According to PBEsol, InGaZnO4 (R3m) (+2% biaxial strain in the (0001) plane) has a mean electron effective mass of 0.18 electron masses. In the lab, unstrained InGaZnO4 (R-3m) shows an electron mass of 0.2 m_e (Seebeck coefficient against carrier density).